Formula & Symmetry & System & Method & Remark & Result & expt. \\
\hline
Ga2AlPSb2 & Cm & - & r2SCAN-L & - & density of states N(E) averaged over approximately E_F ± 0.4 eV 0.054 states/eV per atom & - \\
intermetallic Mo2PtCu & Pmm2 & - & optPBE-vdW & - & E_form -0.1 eV per atom & - \\
Sb4Se3 & R-3m & - & LDA & - & atomic volume 27 Å^3/atom & - \\
Ga2CaS2Se2 & Cccm & on the lattice of SrGa2S2Se2 & HSE06 & without LO-TO splitting & top zone-centre optical mode 372 cm^-1 & - \\
titanium gallium nitride TiGaN2 & P4/mmm & - & r2SCAN & - & density of states N(E) averaged over approximately E_F ± 0.4 eV 0.350 states/eV per atom; G_Hill 142.1 GPa; Young's modulus E in the Hill approximation 356.4 GPa; highest Γ-point phonon frequency of the simulation cell 592.0 cm^-1; ν_H 0.254; longitudinal acoustic velocity (polycrystalline average) 8.321 km s⁻¹ & - \\
intermetallic TbY2AuZn2 & P-3m1 & - & MACE-MPA-0 (machine-learned potential) & - & E_form -0.5 eV per atom & - \\
potassium lithium mercury telluride KLiHgTe2 & I-4m2 & - & HSE06 & - & calculated E_g^dir 1.337 eV; orientationally averaged effective hole mass (harmonic average) 0.297 m₀ & - \\
LaSrAsS & R3m & - & HSE06 & - & E_form -2.0 eV per atom & - \\
potassium lead antimonide K2PbSb2 & Ibam & - & r2SCAN & - & lattice parameter a 7.575 Å; unit cell dimension b 14.48 Å; cell parameter along the c axis 7.649 Å; mass density 4.186 g/cm3; ⟨d_NN⟩ 3.194 Å; avg. distance from Sb to its 2 NNs 2.931 Å & - \\
LaCoSn5 & P4/mmm & - & HSE06 & without LO-TO splitting & top zone-centre optical mode 171 cm^-1 & - \\
intermetallic V5Mo & P-3m1 & +1.2% biaxial strain in the (0001) plane & PET-OMAD-S (machine-learned potential) & - & lowest q = 0 optical phonon frequency ν_opt (minus sign if imaginary) 151.6 cm^-1 & - \\
vanadium sulfide V2S5 & P21/m & - & r2SCAN+D3(BJ) & without LO-TO splitting & top zone-centre optical mode 562 cm^-1 & - \\
AlIn4PSb4 & R3m & - & v2-sregTM & - & calculated VBM–CBM gap 0.0 eV & - \\
KSc2NbO6 & R3 & - & MACE-MPA-0 (machine-learned potential) & - & bulk modulus 110 GPa & - \\
α-PbO2-type SnO2 & - & +1.8% shear strain between [010] and [100] & DSH & - & calculated E_g^dir 4.326 eV & SnO2 (Pbcn): band gap 3.74 eV (film, optical transmission) \\
rock-salt AlP & Fm-3m & - & rSCAN & - & atomic volume 16 Å^3/atom & - \\